Calculated properties

[DFT (PBEsol)] D019 Ni3Sn: V/N = 12.4 Å³/atom [experimental value: volume 12.89 Å³/atom (diffraction)]
[r2SCAN+rVV10] orthorhombic K2Se in Pnma: V/N = 33.2 Å³/atom [experimental value: K2Se (Fm-3m): volume 37.69 Å³/atom (diffraction)]
[r2SCAN+D4] tetragonal ZrTe in P4/nmm: V/N = 25.7 Å³/atom [experimental value: ZrTe (P-6m2): volume 23.63 Å³/atom (diffraction)]
[r2SCAN meta-GGA] tetragonal Ti2AuAl in P4/mmm: V/N = 16.3 Å³/atom
[r2SCAN meta-GGA] orthorhombic Ba2GeSe in Cmcm: V/N = 35.6 Å³/atom
[r2SCAN+rVV10] Cu2ZnSiTeSe3 in P1: V/N = 22.1 Å³/atom
[r2SCAN meta-GGA] cubic YC in Fm-3m, spin polarisation off: V/N = 16.5 Å³/atom
[rev-vdW-DF2] BaCu in P63/mmc: V/N = 34.5 Å³/atom
[r2SCAN meta-GGA] Pd5Si2 in C2/c: V/N = 14.7 Å³/atom
[r2SCAN+rVV10] cubic perovskite RbCaH3: V/N = 18.1 Å³/atom [experimental value: volume 18.80 Å³/atom (diffraction)]
[HSE06 hybrid DFT] Zn2Sn2Sb3P in C2: V/N = 29.2 Å³/atom
[r2SCAN meta-GGA] tetragonal Pd3Ag in I4/mmm: V/N = 15.4 Å³/atom
[r2SCAN+rVV10] orthorhombic Tm2Te5 in Cmcm: V/N = 28.7 Å³/atom
[r2SCAN meta-GGA] chalcopyrite ZnSnAs2 in I-42d: V/N = 25.3 Å³/atom [experimental value: volume 25.04 Å³/atom (diffraction)]
[r2SCAN meta-GGA] orthorhombic Mg2HgSe3 in Cmc21: V/N = 27.3 Å³/atom
[r2SCAN meta-GGA] orthorhombic Hf3TaGa2 in Fmm2: V/N = 18.7 Å³/atom